Calculated properties

Experimentally, unstrained ScVO4 (I41/amd) has an optical gap of 3.49 eV (77 K, lowest band of the luminescence excitation spectrum). When scheelite-type ScVO4 [I41/a] (+1.5% biaxial strain in the (001) plane, other dimensions held) is calculated with DD-r2SCANH, the computed minimum vertical band gap is 4.359 eV.

When ordered In0.25Al0.75As [P-43m] (-0.8% uniaxial strain along [001]) is calculated with hybrid DFT (HSE06), the computed minimum vertical band gap is 2.163 eV.

When NaAgAl2S4 [I-4] (+1% biaxial strain in the (001) plane) is calculated with DFT (PBEsol), the computed minimum vertical band gap is 2.472 eV.

We ran DFT (r2SCAN) on Li2InBiCl6 [R-3] and found that its computed minimum vertical band gap is 3.229 eV.

When Cs2CaCd2Te4 [C2/m] is calculated with evGW0@PBEsol, the computed minimum vertical band gap is 2.565 eV.

When Ag2MgSnCl6 [R3] is calculated with hybrid DFT (HSE06), the computed minimum vertical band gap is 4.455 eV, the reciprocal of the direction-averaged inverse hole effective mass is 2.510 m_0, the modulus of rigidity (Hill average) is 9.02 GPa, the polycrystalline Young's modulus (Hill) is 24.99 GPa, the elastic stiffness c11 is 53.71 GPa and the elastic stiffness c12 is 31.83 GPa.

We ran mBEEF on Pb3Sn3Se2Te4 [C2/m] and found that its computed minimum vertical band gap is 0.334 eV.

When Cs2AgAuTe2 [P-6m2] (-0.5% uniaxial strain along [0001]) is calculated with hybrid DFT (HSE06), the computed minimum vertical band gap is 0.294 eV, the strain energy per atom is 0.089 meV atom⁻¹ and the uniaxial stress (tension positive) is -0.150 GPa.

We ran M06-HF on Zn8S5Te3 [P3m1] and found that its computed minimum vertical band gap is 6.342 eV.

We ran hybrid DFT (HSE06) on Ti2SnPtS8 [P3m1] and found that its computed minimum vertical band gap is 1.218 eV.

Experimentally, unstrained CdS (P63mc) has a band gap of 2.42 eV (bulk). When cadmium sulfide [P42/mnm] (-1.2% uniaxial strain along [110]) is calculated with DFT (r2SCAN), the computed minimum vertical band gap is 1.701 eV.

We ran DFT-LDA on In5AlP4As2 [P3m1] (remark: doubtful: the gap is so narrow that the bands may be crossed or inverted) and found that its computed minimum vertical band gap is 0.030 eV.

When ordered PbS0.25Te0.75 [C2/m] (+1.5% uniaxial strain along [010]) is calculated with hybrid DFT (HSE06), the computed minimum vertical band gap is 1.131 eV.

We ran DFT (r2SCAN) on BaTiN2 [P4/nmm] and found that its computed minimum vertical band gap is 1.212 eV.

We ran hybrid DFT (HSE06) on LiTaIrAl [F-43m] (at 8 GPa) and found that its computed minimum vertical band gap is 2.121 eV.

We ran DFT (PBEsol) on CsMg4P2As [P4/mmm] and found that its computed minimum vertical band gap is 1.285 eV.

When mercury(II) hexafluorosilicate [R-3] (on the lattice of HgGeF6) is calculated with DFT-LDA, the computed minimum vertical band gap is 3.117 eV.

When Zr3S3SeTe2 [P31m] is calculated with HSE06+D3(BJ), the computed minimum vertical band gap is 1.214 eV.

We ran hybrid DFT (HSE06) on GaAl2P2As [I-4m2] (+1.5% uniaxial strain along [110]) and found that its computed minimum vertical band gap is 2.435 eV.

We ran hybrid DFT (HSE06) on PdGeS4 [P2/m] (on the lattice of PdGeSe4) and found that its computed minimum vertical band gap is 1.546 eV.

When HgGa4P4Se [R3m] (+0.75% biaxial strain in the (0001) plane) is calculated with hybrid DFT (HSE06), the computed minimum vertical band gap is 1.635 eV, the strain energy per atom is 1.274 meV atom⁻¹ and the average in-plane stress (tensile positive) is 1.232 GPa.

We ran evGW0@r2SCAN on CsScSe2 [R-3m] (on the lattice of CsScS2) and found that its computed minimum vertical band gap is 3.585 eV.

When LaGaSe2 [Pm] is calculated with rev-vdW-DF2+U, the computed minimum vertical band gap is 1.069 eV.

When Ba3Sc4O9 [R-3m] is calculated with TASK, the computed minimum vertical band gap is 5.010 eV.

When half-Heusler TiPtGe [F-43m] (-1.5% biaxial strain in the (110) plane) is calculated with hybrid DFT (HSE06), the computed minimum vertical band gap is 2.500 eV.

We ran DD-r2SCANH on CsPdI3 [C2/m] and found that its computed minimum vertical band gap is 3.073 eV.

When Ga2STe2 [Imm2] (at 2 GPa) is calculated with hybrid DFT (HSE06), the computed minimum vertical band gap is 2.506 eV.

We ran DD-r2SCANH on Ba2GeTe4 [P21/m] and found that its computed minimum vertical band gap is 1.589 eV.

Measurements on unstrained HfSe2 (1T, P-3m1) find a smallest direct gap of 2.02 eV (reflectivity). When 1T-hafnium diselenide [P-3m1] (+1.6% uniaxial strain along [1-100], other dimensions held) is calculated with HSE06+D3, the computed minimum vertical band gap is 2.147 eV, the strain energy per atom is 2.679 meV atom⁻¹ and the uniaxial stress (tension positive) is 1.884 GPa.

We ran DD-r2SCANH on CsNaSeF6 [P312] (-1% biaxial strain in the (0001) plane) and found that its computed minimum vertical band gap is 8.668 eV.

When Ca3BiBrCl2 [P4/mmm] is calculated with vdW-DF2, the computed minimum vertical band gap is 1.698 eV.

Experimentally, In0.8Al0.2P (P63mc) has a band gap of 1.8 eV (nanostructure, 300 K, broad cathodoluminescence peak assigned to the shell). We ran r2SCAN+SOC on ordered In0.8Al0.2P [R3m] and found that its computed minimum vertical band gap is 1.354 eV.